- TiMnTe4 (space group P-3m1), +3% biaxial strain in the (0001) plane: HSE12s net magnetic moment μ 0.5 Bohr magnetons per atom
- MnIrO4 (space group P2/m), +2% biaxial strain in the (100) plane: r²SCAN (remark: doubtful) net magnetic moment μ 0.3 Bohr magnetons per atom
- Ce2Cu2O2TeS (space group Imma): r2SCAN+SOC net magnetic moment μ 0.2 Bohr magnetons per atom
- FeIKO6 (space group P312), under an applied pressure of 5 GPa: DFT-LDA net magnetic moment μ 0.2 Bohr magnetons per atom
- Ru-Ir-Co-Ni compound Ru2IrCo3Ni2 (space group Pmmm): DFT-LDA net magnetic moment μ 0.6 Bohr magnetons per atom
- Fe-Ni compound Fe3Ni2 (space group P4/mmm), under uniaxial strain of +1.6% in the [100] direction: MGGAC net magnetic moment μ 2.0 Bohr magnetons per atom; vs experimental value: unstrained Fe0.6Ni0.4 (alloy, Fm-3m): saturation moment per atom = 1.8 μB (experimental value quoted from Swartzendruber et al.)
- calcium magnesium manganese selenide (CaMg2MnSe4) (space group Fmmm): r²SCAN net magnetic moment μ 0.0 Bohr magnetons per atom
- Re3Pt12Co (space group P4/mmm): HSE net magnetic moment μ 0.7 Bohr magnetons per atom
- Ti-Mn-Ir-Ni compound TiMnIrNi (space group P42/mmc), in the TiMnIrRu lattice: HSE net magnetic moment μ 1.5 Bohr magnetons per atom
- Ba2FePbS6 (space group P4/mmm): mBEEF net magnetic moment μ 0.4 Bohr magnetons per atom
- lead molybdenum fluoride (PbMoF6) (space group P312), under uniaxial strain of -3% in the [0001] direction: LAK net magnetic moment μ 0.2 Bohr magnetons per atom
- titanium cobalt boride (Ti2Co6B) (space group Fm-3m): r²SCAN (remark: doubtful: two programs disagree under PBEsol) net magnetic moment μ 0.3 Bohr magnetons per atom
- U2OsC2 (space group I4/mmm), +3.6% biaxial strain in the (001) plane: DFT-LDA net magnetic moment μ 0.0 Bohr magnetons per atom
- TlMnF3 (space group Pm-3m), +2% uniaxial strain along [001]: HSE net magnetic moment μ 0.0 Bohr magnetons per atom
- manganese ruthenium gold antimonide (Mn2RuAuSb2) (space group P-4m2), under uniaxial strain of +2% in the [110] direction: DFT-LDA net magnetic moment μ 1.2 Bohr magnetons per atom
- calcium copper oxide (CaCu3O4) (space group Cmmm): optB88-vdW net magnetic moment μ 0.1 Bohr magnetons per atom
- Co2Te (space group Cmcm): HSE06+D3(BJ) net magnetic moment μ 1.2 Bohr magnetons per atom
- MnAu5 (space group Pmmn), spins alternating (010) planes: r2SCAN-L net magnetic moment μ 0.0 Bohr magnetons per atom
- Mn-Ir-Co-Sn compound MnIrCoSn (space group F-43m): TPSS net magnetic moment μ 1.3 Bohr magnetons per atom
- AsHf6MnP (space group P-6), collinear AFM, moments changing sign from one (10-11) plane to the next: optPBE-vdW (remark: doubtful) net magnetic moment μ 0.0 Bohr magnetons per atom
- Fe3Ni (space group P2/m), +2% uniaxial strain along [100]: PBEsol+SOC net magnetic moment μ 2.1 Bohr magnetons per atom
- strontium titanium vanadium oxide (SrTi2V2O9) (space group P1): PBE+U net magnetic moment μ 0.1 Bohr magnetons per atom
- RbCo3O6 (space group C2/m): DFT-LDA net magnetic moment μ 0.2 Bohr magnetons per atom
- Mn4RuGe (space group Cmmm): r²SCAN net magnetic moment μ 1.9 Bohr magnetons per atom
- magnesium manganese oxide (Mg7MnO8) (space group P4/mmm), under uniaxial strain of -1% in the [110] direction: HSE net magnetic moment μ 0.3 Bohr magnetons per atom
- barium cobalt gold nitride (Ba2CoAuN2) (space group Pmmm), in the Ba2CoCuN2 lattice: GGA-PBEsol net magnetic moment μ 0.0 Bohr magnetons per atom
- rubidium chromium sulfide (RbCr5S8) (space group C2/m), biaxially strained by +1.5% in the (001) plane: PBEsol+SOC net magnetic moment μ 1.1 Bohr magnetons per atom
- barium strontium iron oxide (Ba3SrFe2O9) (space group P-3m1): r²SCAN net magnetic moment μ 0.0 Bohr magnetons per atom
- Co-Ni compound Co4Ni (space group Immm), (100) in-plane biaxial strain of +1.6%, no out-of-plane cell relaxation: GGA-PBEsol net magnetic moment μ 1.4 Bohr magnetons per atom
- MnNiO8Te2 (space group P-3m1): r²SCAN net magnetic moment μ 0.2 Bohr magnetons per atom
- Sc4Mn4PbSi3 (space group I4mm), spins alternating (101) planes: rMS-RPBEl net magnetic moment μ 0.0 Bohr magnetons per atom
- L12 Fe3Ga (space group Pm-3m), [110] axis strained by +2%, remaining dimensions unchanged: SCAN net magnetic moment μ 1.8 Bohr magnetons per atom